Computed values

Hf2Co2Pt2ZnAl in P-4m2, neutral Co vacancy, 32-atom cell, from the pure elements by DFT-PBEsol -> formation energy -0.06 eV
Zr2PdSe6 in No. 12, (001) surface plane, film thickness 10.1 Å by PET-OMAD-S (machine-learned potential) -> specific surface energy 0.74 J/m2
Sc2HfSiO7 in No. 8 by GW (G0W0 from PBEsol) -> computed max. energy gap near EF 6.580 eV, computed energy gap between occupied and unoccupied states 6.580 eV
FeB4 in No. 194, (10-10) surface plane, film thickness 4.9 Å by DFT-r2SCAN -> specific surface energy 1.88 J/m2
Mn8Ge in No. 139 by DFT-HSE06 -> electronic DOS in a window of about ±0.4 eV centered on the Fermi energy 0.556 states/eV per atom
PbCd3Se2Te2 in No. 25 by DFT-PBEsol -> average volume per atom 33.7 Å^3/atom
BaZnTe2O7 in No. 40 by DFT-r2SCAN -> lattice parameter a 5.560 angstrom, unit-cell edge length b 15.40 angstrom, cell length c 7.322 angstrom; vs experimental value: a = 5.55, b = 15.316, c = 7.31 Å (296 K, diffraction, on the paper's own axes)
TaPd2Cu in No. 139, (100) surface plane, film thickness 5.8 Å by r2SCAN+SOC -> E_vac − EF 4.76 eV
Ba2MgGa7 in No. 115, Sn_Mg defect, 1-in-4 replacement by DFT-PBEsol -> ΔE_sub -0.21 eV
GaAlAsSb in No. 115, neutral Va_Al defect (next to 4 As), 32-atom supercell by DFT-HSE06 -> computed max. energy gap near EF 0.838 eV, computed energy gap between occupied and unoccupied states 0.000 eV
YScCu2 in No. 123, (110) surface plane, film thickness 7.0 Å by DFT-PBEsol -> electronic DOS in a window of about ±0.2 eV centered on the Fermi energy 0.962 states/eV per atom
AgCu19 in P-1, Li substituting for Cu (site 9 of 10), 1 in 38 by DFT-HSE06 -> ΔE_sub -0.15 eV